Boltzmann equation in PET-MAD, on a structure that the potential relaxed and DFT didn't gives LaThAsO2 (P3m1) (temperature: 300) a mean lattice thermal conductivity at 300 K by the Boltzmann equation in a learned potential of 6.45 W/(m K), a lattice thermal conductivity in its best direction at 300 K by the Boltzmann equation in a learned potential of 6.52 W/(m K), a lattice thermal conductivity in its worst direction at 300 K by the Boltzmann equation in a learned potential of 6.32 W/(m K), a ratio of the best direction's lattice thermal conductivity to the worst's at 300 K by the Boltzmann equation in a learned potential of 1.03, a mean lattice thermal conductivity with one isotope of each element at 300 K by the Boltzmann equation in a learned potential of 6.46 W/(m K) and a mean width of the phonons, as a share of their frequency, at 300 K by the Boltzmann equation in a learned potential of 1.93 %.
Boltzmann equation in PET-MAD, on a structure that the potential relaxed and DFT didn't gives HgCd2ZnS4 (P-42m, tetragonal) (temperature: 300) a mean lattice thermal conductivity at 300 K by the Boltzmann equation in a learned potential of 1.74 W/(m K), a lattice thermal conductivity in its best direction at 300 K by the Boltzmann equation in a learned potential of 1.81 W/(m K), a lattice thermal conductivity in its worst direction at 300 K by the Boltzmann equation in a learned potential of 1.71 W/(m K), a ratio of the best direction's lattice thermal conductivity to the worst's at 300 K by the Boltzmann equation in a learned potential of 1.06, a mean lattice thermal conductivity with one isotope of each element at 300 K by the Boltzmann equation in a learned potential of 1.77 W/(m K) and a mean width of the phonons, as a share of their frequency, at 300 K by the Boltzmann equation in a learned potential of 2.67 %.
Boltzmann equation in PET-MAD, on a structure that the potential relaxed and DFT didn't gives Mg3BeSe4 (I-42m, tetragonal) (temperature: 300) a mean lattice thermal conductivity at 300 K by the Boltzmann equation in a learned potential of 20.33 W/(m K), a lattice thermal conductivity in its best direction at 300 K by the Boltzmann equation in a learned potential of 21.05 W/(m K), a lattice thermal conductivity in its worst direction at 300 K by the Boltzmann equation in a learned potential of 18.90 W/(m K), a ratio of the best direction's lattice thermal conductivity to the worst's at 300 K by the Boltzmann equation in a learned potential of 1.11, a mean lattice thermal conductivity with one isotope of each element at 300 K by the Boltzmann equation in a learned potential of 22.25 W/(m K) and a mean width of the phonons, as a share of their frequency, at 300 K by the Boltzmann equation in a learned potential of 0.65 %.
Boltzmann equation in PET-MAD, on a structure that the potential relaxed and DFT didn't predicts that LaPtSbO6 (P312, trigonal) (temperature: 300) has a mean lattice thermal conductivity at 300 K by the Boltzmann equation in a learned potential of 6.82 W/(m K), a lattice thermal conductivity in its best direction at 300 K by the Boltzmann equation in a learned potential of 7.83 W/(m K), a lattice thermal conductivity in its worst direction at 300 K by the Boltzmann equation in a learned potential of 4.80 W/(m K), a ratio of the best direction's lattice thermal conductivity to the worst's at 300 K by the Boltzmann equation in a learned potential of 1.63, a mean lattice thermal conductivity with one isotope of each element at 300 K by the Boltzmann equation in a learned potential of 6.83 W/(m K) and a mean width of the phonons, as a share of their frequency, at 300 K by the Boltzmann equation in a learned potential of 1.09 %.
Boltzmann equation in PET-OMat, on a structure that the potential relaxed and DFT didn't gives ZnMn2WN4 (I-4) (temperature: 300) (remark: without scattering by spins) a mean lattice thermal conductivity at 300 K by the Boltzmann equation in a learned potential of 11.36 W/(m K), a lattice thermal conductivity in its best direction at 300 K by the Boltzmann equation in a learned potential of 11.42 W/(m K), a lattice thermal conductivity in its worst direction at 300 K by the Boltzmann equation in a learned potential of 11.24 W/(m K), a ratio of the best direction's lattice thermal conductivity to the worst's at 300 K by the Boltzmann equation in a learned potential of 1.02, a mean lattice thermal conductivity with one isotope of each element at 300 K by the Boltzmann equation in a learned potential of 11.51 W/(m K) and a lattice thermal conductivity along a at 300 K by the Boltzmann equation in a learned potential of 11.42 W/(m K).
Boltzmann equation in PET-MAD, on a structure that the potential relaxed and DFT didn't gives Sc2In8O11 (I4/m, tetragonal) (temperature: 300) a mean lattice thermal conductivity at 300 K by the Boltzmann equation in a learned potential of 6.97 W/(m K), a lattice thermal conductivity in its best direction at 300 K by the Boltzmann equation in a learned potential of 8.54 W/(m K), a lattice thermal conductivity in its worst direction at 300 K by the Boltzmann equation in a learned potential of 3.82 W/(m K), a ratio of the best direction's lattice thermal conductivity to the worst's at 300 K by the Boltzmann equation in a learned potential of 2.24, a mean lattice thermal conductivity with one isotope of each element at 300 K by the Boltzmann equation in a learned potential of 6.97 W/(m K) and a mean width of the phonons, as a share of their frequency, at 300 K by the Boltzmann equation in a learned potential of 2.98 %.
Boltzmann equation in PET-OMat, on a structure that the potential relaxed and DFT didn't predicts that KV4O9 (P4/n, tetragonal) (temperature: 300) has a mean lattice thermal conductivity at 300 K by the Boltzmann equation in a learned potential of 1.62 W/(m K), a lattice thermal conductivity in its best direction at 300 K by the Boltzmann equation in a learned potential of 2.19 W/(m K), a lattice thermal conductivity in its worst direction at 300 K by the Boltzmann equation in a learned potential of 0.49 W/(m K), a ratio of the best direction's lattice thermal conductivity to the worst's at 300 K by the Boltzmann equation in a learned potential of 4.47, a mean lattice thermal conductivity with one isotope of each element at 300 K by the Boltzmann equation in a learned potential of 1.63 W/(m K) and a mean width of the phonons, as a share of their frequency, at 300 K by the Boltzmann equation in a learned potential of 3.29 %.
Boltzmann equation in PET-MAD, on a structure that the potential relaxed and DFT didn't predicts that BaCa3O4 (R-3m, rhombohedral) (temperature: 300) has a mean lattice thermal conductivity at 300 K by the Boltzmann equation in a learned potential of 2.07 W/(m K), a lattice thermal conductivity in its best direction at 300 K by the Boltzmann equation in a learned potential of 2.08 W/(m K), a lattice thermal conductivity in its worst direction at 300 K by the Boltzmann equation in a learned potential of 2.04 W/(m K), a ratio of the best direction's lattice thermal conductivity to the worst's at 300 K by the Boltzmann equation in a learned potential of 1.02, a mean lattice thermal conductivity with one isotope of each element at 300 K by the Boltzmann equation in a learned potential of 2.11 W/(m K) and a mean width of the phonons, as a share of their frequency, at 300 K by the Boltzmann equation in a learned potential of 3.71 %.
Boltzmann equation in PET-MAD, on a structure that the potential relaxed and DFT didn't predicts that Cu4TiTe2Se2 (P-4m2) (temperature: 300) has a mean lattice thermal conductivity at 300 K by the Boltzmann equation in a learned potential of 2.68 W/(m K), a lattice thermal conductivity in its best direction at 300 K by the Boltzmann equation in a learned potential of 2.71 W/(m K), a lattice thermal conductivity in its worst direction at 300 K by the Boltzmann equation in a learned potential of 2.62 W/(m K), a ratio of the best direction's lattice thermal conductivity to the worst's at 300 K by the Boltzmann equation in a learned potential of 1.03, a mean lattice thermal conductivity with one isotope of each element at 300 K by the Boltzmann equation in a learned potential of 2.69 W/(m K) and a mean width of the phonons, as a share of their frequency, at 300 K by the Boltzmann equation in a learned potential of 4.03 %.
Boltzmann equation in PET-OMat, on a structure that the potential relaxed and DFT didn't predicts that MgNiO2 (R-3m) (temperature: 300) (remark: without scattering by spins) has a mean lattice thermal conductivity at 300 K by the Boltzmann equation in a learned potential of 21.17 W/(m K), a lattice thermal conductivity in its best direction at 300 K by the Boltzmann equation in a learned potential of 22.28 W/(m K), a lattice thermal conductivity in its worst direction at 300 K by the Boltzmann equation in a learned potential of 18.95 W/(m K), a ratio of the best direction's lattice thermal conductivity to the worst's at 300 K by the Boltzmann equation in a learned potential of 1.18, a mean lattice thermal conductivity with one isotope of each element at 300 K by the Boltzmann equation in a learned potential of 22.19 W/(m K) and a lattice thermal conductivity along a at 300 K by the Boltzmann equation in a learned potential of 22.28 W/(m K).
Boltzmann equation in PET-MAD, on a structure that the potential relaxed and DFT didn't predicts that CuInGe2N4 (I-4, tetragonal) (temperature: 300, grain: 20) (remark: without scattering by electrons; metallic, and in good metals electrons carry most of the heat; the lattice part leaves out scattering by electrons, so may be too high) has a mean lattice thermal conductivity at 300 K by the Boltzmann equation in a learned potential of 11.57 W/(m K), a lattice thermal conductivity in its best direction at 300 K by the Boltzmann equation in a learned potential of 12.98 W/(m K), a lattice thermal conductivity in its worst direction at 300 K by the Boltzmann equation in a learned potential of 10.86 W/(m K), a ratio of the best direction's lattice thermal conductivity to the worst's at 300 K by the Boltzmann equation in a learned potential of 1.20, a mean lattice thermal conductivity with one isotope of each element at 300 K by the Boltzmann equation in a learned potential of 11.71 W/(m K) and a lattice thermal conductivity along a at 300 K by the Boltzmann equation in a learned potential of 10.86 W/(m K).
Boltzmann equation in PET-MAD, on a structure that the potential relaxed and DFT didn't predicts that CaMg2BiP (P3m1) (temperature: 300, grain: 50) has a mean lattice thermal conductivity at 300 K by the Boltzmann equation in a learned potential of 2.74 W/(m K), a lattice thermal conductivity in its best direction at 300 K by the Boltzmann equation in a learned potential of 2.85 W/(m K), a lattice thermal conductivity in its worst direction at 300 K by the Boltzmann equation in a learned potential of 2.52 W/(m K), a ratio of the best direction's lattice thermal conductivity to the worst's at 300 K by the Boltzmann equation in a learned potential of 1.13, a mean lattice thermal conductivity with one isotope of each element at 300 K by the Boltzmann equation in a learned potential of 2.76 W/(m K) and a mean width of the phonons, as a share of their frequency, at 300 K by the Boltzmann equation in a learned potential of 2.01 %.
Boltzmann equation in PET-MAD, on a structure that the potential relaxed and DFT didn't predicts that Be3GePN5 (Cm, monoclinic) (temperature: 300) has a mean lattice thermal conductivity at 300 K by the Boltzmann equation in a learned potential of 64.06 W/(m K), a lattice thermal conductivity in its best direction at 300 K by the Boltzmann equation in a learned potential of 111.33 W/(m K), a lattice thermal conductivity in its worst direction at 300 K by the Boltzmann equation in a learned potential of 36.89 W/(m K), a ratio of the best direction's lattice thermal conductivity to the worst's at 300 K by the Boltzmann equation in a learned potential of 3.02, a mean lattice thermal conductivity with one isotope of each element at 300 K by the Boltzmann equation in a learned potential of 70.63 W/(m K) and a mean width of the phonons, as a share of their frequency, at 300 K by the Boltzmann equation in a learned potential of 0.31 %.
Boltzmann equation in PET-OMat, on a structure that the potential relaxed and DFT didn't predicts that NiPtTeO6 (P312, trigonal) (temperature: 300) has a mean lattice thermal conductivity at 300 K by the Boltzmann equation in a learned potential of 11.18 W/(m K), a lattice thermal conductivity in its best direction at 300 K by the Boltzmann equation in a learned potential of 13.73 W/(m K), a lattice thermal conductivity in its worst direction at 300 K by the Boltzmann equation in a learned potential of 6.07 W/(m K), a ratio of the best direction's lattice thermal conductivity to the worst's at 300 K by the Boltzmann equation in a learned potential of 2.26, a mean lattice thermal conductivity with one isotope of each element at 300 K by the Boltzmann equation in a learned potential of 11.35 W/(m K) and a mean width of the phonons, as a share of their frequency, at 300 K by the Boltzmann equation in a learned potential of 0.88 %.
Boltzmann equation in PET-MAD, on a structure that the potential relaxed and DFT didn't predicts that GaRhO3 (P6_3/mmc, hexagonal) (temperature: 300) has a mean lattice thermal conductivity at 300 K by the Boltzmann equation in a learned potential of 55.17 W/(m K), a lattice thermal conductivity in its best direction at 300 K by the Boltzmann equation in a learned potential of 65.74 W/(m K), a lattice thermal conductivity in its worst direction at 300 K by the Boltzmann equation in a learned potential of 34.02 W/(m K), a ratio of the best direction's lattice thermal conductivity to the worst's at 300 K by the Boltzmann equation in a learned potential of 1.93, a mean lattice thermal conductivity with one isotope of each element at 300 K by the Boltzmann equation in a learned potential of 56.23 W/(m K) and a mean width of the phonons, as a share of their frequency, at 300 K by the Boltzmann equation in a learned potential of 0.81 %.
Boltzmann equation in PET-MAD, on a structure that the potential relaxed and DFT didn't predicts that InGa4N5 (I-4m2, tetragonal) (temperature: 300) has a mean lattice thermal conductivity at 300 K by the Boltzmann equation in a learned potential of 93.01 W/(m K), a lattice thermal conductivity in its best direction at 300 K by the Boltzmann equation in a learned potential of 109.51 W/(m K), a lattice thermal conductivity in its worst direction at 300 K by the Boltzmann equation in a learned potential of 59.99 W/(m K), a ratio of the best direction's lattice thermal conductivity to the worst's at 300 K by the Boltzmann equation in a learned potential of 1.83, a mean lattice thermal conductivity with one isotope of each element at 300 K by the Boltzmann equation in a learned potential of 108.47 W/(m K) and a mean width of the phonons, as a share of their frequency, at 300 K by the Boltzmann equation in a learned potential of 0.20 %. As measured, InGa4N5 (alloy, P63mc) has a thermal conductivity of 4.7 W/(m K) (film, doped, 125 nm, along c, 295 K, time-domain thermoreflectance).